Calculated properties

With HSE06, we obtain for polar orthorhombic Hf0.5Zr0.5O2 (space group 29) with a cation-site Ce fraction of 18.8% (fully relaxed, single Hf13Zr13Ce6O64 SQS) (remark: not checked against measurements) a lattice constant a of 5.309 Å, a lattice constant b of 5.126 Å and a lattice constant c of 5.150 Å.

With r2SCAN+rVV10, we obtain for rutile TiO2 ((001) film at +2% biaxial strain, space group I-4, the ideal rutile cell's axes a ≤ b) (remark: not checked against measurements; its symmetry isn't settled) a lattice constant a of 4.676 Å, a lattice constant b of 4.676 Å, a lattice constant c of 2.921 Å and a volume per formula unit of 31.92 Å³.

Calculations on polar orthorhombic (Pca21) Hf0.5Zr0.5O2 with Ba on 3.12% of the cation sites and compensating vacancies on 1.56% of the O sites ((001) film, ε_xx = ε_yy = +2%, single SQS cell (Zr16Hf15BaO63)) with r2SCAN (remark: not checked against measurements) yield a lattice constant a of 5.394 Å, a lattice constant b of 5.156 Å and a lattice constant c of 5.053 Å.

With r2SCAN+rVV10, we obtain for rutile TiO2 with 1 Ge for Ti in 8 formula units ((001) film at +2% biaxial strain, space group P-1, the ideal rutile cell's axes a ≤ b) (remark: not checked against measurements) a lattice constant a of 4.655 Å, a lattice constant b of 4.655 Å, a lattice constant c of 2.912 Å, a volume per formula unit of 31.55 Å³ and a largest deviation of a cell angle from 90° of 0.2 degrees.

Calculations on perovskite PrScO3 (stress-free, space group Pnma, pseudocubic axes a ≤ b ≤ c) with LDA (remark: this method missed its lab check) yield a lattice constant a of 3.962 Å, a lattice constant b of 3.985 Å, a lattice constant c of 3.985 Å and a volume per formula unit of 62.86 Å³.

Calculations on cubic (zinc blende) GaN with 6.25 cation% substitutional Mg and compensating N vacancies (2.08% of N sites) (fully relaxed, single Ga45Mg3N47 SQS) with PBEsol (remark: not checked against measurements) yield a lattice constant a of 4.519 Å.

Calculations on Nb3Al2N (P4132) with r2SCAN yield a lattice constant a of 7.036 Å. When it is measured, a = 7.031 Å (β-Mn type (A13), approximate value, nonstoichiometric nitride).

Calculations on polar orthorhombic Hf0.5Zr0.5O2 (space group 29) with a cation-site Te fraction of 3.12% (fully relaxed, single Zr16Hf15TeO64 SQS) with LDA (remark: not checked against measurements) yield a lattice constant a of 5.209 Å, a lattice constant b of 5.005 Å and a lattice constant c of 5.020 Å.

Calculations on TiO2:Si (rutile, 1 Si_Ti in 8 f.u.) ((110) layer locked in plane to the SnO2 lattice, P1 space group, parent rutile cell with b ≥ a) with LDA (remark: not checked against measurements; for one orientation of the dopants) yield a lattice constant a of 4.545 Å, a lattice constant b of 4.583 Å, a lattice constant c of 3.192 Å, a volume per formula unit of 33.07 Å³ and a largest deviation of a cell angle from 90° of 4.0 degrees.

Calculations on polar orthorhombic (Pca21) HfO2 with Gd on 3.12% of the cation sites and Ta on 3.12% of the cation sites (fully relaxed, single Hf30GdTaO64 SQS) with HSE06 (remark: not checked against measurements) yield a lattice constant a of 5.254 Å, a lattice constant b of 5.043 Å and a lattice constant c of 5.070 Å.

With r2SCAN, we obtain for B33 HfNi (axes a < c < b) a lattice constant a of 3.213 Å, a lattice constant b of 9.829 Å and a lattice constant c of 4.049 Å. Measurements on it find a = 3.202, b = 9.758, c = 4.095 Å (polycrystal, 295 K, X-ray diffraction, on the paper's own axes).

Calculations on wurtzite AlN with La on 16.7% of the cation sites ((0001) film at -1% biaxial strain, one quasi-random Al40La8N48 cell) with LDA (remark: not checked against measurements) yield a lattice constant a of 3.192 Å and a lattice constant c of 5.185 Å.